CsVI3 (space group No. 194) by r2SCAN+rVV10 => volume 38.3 Å³/atom [lab value: volume 38.72 Å³/atom (diffraction)]
YCuTe2 (space group No. 10) by r2SCAN => magnetic moment 0.00 μB/atom
BaSr2O3 (space group No. 70) by HSE06 => computed band gap 4.22 eV
Ti3NiC (space group No. 63) by r2SCAN => shear modulus 89 GPa, Young's modulus 227 GPa
CdGa4P4S (space group No. 160) by r2SCAN => density 4.30 g/cm³, energy above competing phases 21 meV/atom, cohesive energy 3.45 eV/atom
Sm4InS2 (space group Cmcm) by r2SCAN+rVV10 => formation energy -1.56 eV/atom
iron mononitride (space group No. 216) by PBEsol+DMFT at 600 K => magnetic ions' share of the states at the poorer edge of the gap by DMFT, taken as 0 if there is no gap or a wide band sets it 61 %
Mn2Ni5Ge (space group P4/mmm) by r2SCAN => magnetic moment 0.04 μB/atom
Sr2O(CN2) (space group No. 62) by r2SCAN => formation energy -1.58 eV/atom
HfZn3 (space group No. 221), without spin polarization by r2SCAN => computed band gap 0.00 eV
Ti2Ni3Zn (space group P-3m1) by PBEsol => density 7.46 g/cm³, energy above competing phases 29 meV/atom, states at Fermi level 0.86 per eV per atom
cesium hexachlorotechnetate(IV) (space group No. 225) by r2SCAN => tensile strain at the peak stress 80 %, ideal tensile strength along a cube axis 4.10 GPa
cobalt(II) chromate (space group No. 63), double counting: following, bands: r2scan, kelvin: 600 by r2SCAN+DMFT at 600 K, paramagnetic => paramagnet's gap by DMFT 1.77 eV, paramagnet's largest lasting local moment along one axis by DMFT 2.78 μB, largest instantaneous local moment along one axis by DMFT 2.83 μB
Ba9Sc2Si6O24 (space group No. 148) by diffusion Monte Carlo on cohesion (with LDA's fixed nodes) => cohesive energy by diffusion Monte Carlo 6.227 eV per atom
strontium selenate (space group No. 88) by HSE06 => computed least direct gap 5.95 eV
Li4FeSbO6 (space group C2) by r2SCAN+U => density 4.48 g/cm³, energy above competing phases -9 meV/atom
YCuSi (space group P63/mmc), (10-12) surface by r2SCAN => work function 3.23 eV
Ti3Nb2Mo (space group P21/m), (102) surface by r2SCAN => work function 3.41 eV
α-calcium difluoride by r2SCAN => shear modulus 44 GPa, Young's modulus 114 GPa [lab value: shear modulus 42 GPa (polycrystal), Young's modulus 111 GPa (polycrystal, conventional grain size)]
BaCdS2 (space group Pnma) by r2SCAN+rVV10 => formation energy -1.63 eV/atom
Ca5Si3F (space group No. 140) by r2SCAN => density 2.36 g/cm³, energy above competing phases 6 meV/atom, cohesive energy 3.99 eV/atom, states at Fermi level 0.34 per eV per atom
CuMn2(PO4)2 (space group No. 2) by derived from the RPA on the spins' coupling (on r2SCAN+U's orbitals) => lead of the best antiparallel order over parallel spins by the RPA 11 meV per magnetic atom
TbFe2Al (space group P-3m1), (0001) surface by r2SCAN => surface energy 1.71 J/m2
sodium pentafluorotellurate(IV) (space group No. 62) by HSE06 => computed band gap 6.88 eV